Calculated properties

Q: What does PBE give for cubic Br3CsPb (+2% uniaxial strain parallel to [110])?
A: The cell volume per atom is 43.6 Å^3/atom.
When unstrained Br3CsPb (Pm-3m) is measured, the volume is 40.45 Å³/atom (diffraction).